First-principles data

Formula & Symmetry & Case & Method & Volume [Å³ per atom] & expt. \\
\hline
intermetallic Ti₆Mo₃WAl₂ & I4mm & - & r²SCAN & 16.0 & - \\
beryllium zinc selenide (BeZnSe₂) & P4̄m2 & ε_[001] = +2%, uniaxial & r²SCAN & 20.0 & - \\
indium gallium aluminum phosphide (InGaAl₂P₄) & Amm2 & - & GFN1-xTB (tight binding) & 22.7 & - \\
CsHS & I4mm & - & PBEsol & 32.1 & - \\
SrGe₂Bi & P4/mmm & - & HSE06 & 25.6 & - \\
Mo2InSn3 & Fmm2 & - & r²SCAN & 20.9 & - \\
yttrium cobalt palladium carbide (Y₂CoPdC) & P4/mmm & - & PET-OMat-S (machine-learned potential) & 17.8 & - \\
intermetallic Mg₄NiZn₃ & P4/mmm & - & BEEF-vdW & 17.3 & - \\
scandium cadmium aluminum oxide (ScCdAlO₄) & R3m & - & PET-OMAD-S (machine-learned potential) & 11.7 & - \\
intermetallic AuZn & P2₁3 & - & vdW-DF-cx & 15.5 & AuZn (Pm-3m): volume 15.58 Å³/atom (diffraction) \\
wurtzite InAs & - & - & PBEsol & 28.1 & InAs (F-43m): volume 27.79 Å³/atom (diffraction) \\
CuCd2InSe4 & Cm & - & PBEsol & 26.0 & - \\
CaZrSi2O7 & C2 & - & r²SCAN & 12.4 & volume 12.38 Å³/atom (diffraction) \\
Pb3Sc4O9 & R-3 & - & PBEsol & 13.6 & - \\
InGa₂B₂P₅ & R3m & - & r²SCAN & 17.7 & - \\
SrZrSi₂O₇ & C2 & - & PET-OMAD-S (machine-learned potential) & 12.9 & SrZrSi2O7 (P21/c): volume 13.28 Å³/atom (295 K, diffraction) \\
bismuth gallium aluminum antimonide (Bi₂Ga₂AlSb₅) & R3m & - & LDA & 32.8 & - \\
As₄Se₃ & R3̄m & P = 1.5 GPa & r2SCAN+D3(BJ) & 21.9 & - \\
intermetallic TiTaZn₄ & P4/mmm & - & r²SCAN & 14.9 & - \\
β-Si₃N₄ & - & (0001) biaxial strain, ε = +1.5% & GFN1-xTB (tight binding) & 11.6 & unstrained Si3N4 (P63/m): volume 10.42 Å³/atom (diffraction) \\
SrMg₂PAs & I4mm & - & PBEsol & 22.9 & - \\
SiSSe & C2/m & (001) biaxial strain, ε = -3% & rVV10 & 25.0 & - \\
magnesium zinc oxide (Mg₃Zn₂O₅) & I4/mmm & P = 6 GPa & PBEsol & 9.2 & - \\
GeSSe & I212121 & - & r²SCAN & 26.2 & - \\